Computed values

CaGa2SiO6 [Cc] by DFT (PBEsol) → volume 11.2 Å³ per atom
CoAg7 [Fm-3m] by r2SCAN meta-GGA (remark: not the ground state) → volume 16.7 Å³ per atom
CdI2-type TiTe2, +0.5% axial strain in the [11-20] direction by r2SCAN+D3(BJ) → volume 27.1 Å³ per atom [lab value: unstrained TiTe2 (P-3m1): volume = 26.76 Å³/atom (diffraction)]
Hf2SnSe6 [P-31m] by BEEF-vdW → volume 28.6 Å³ per atom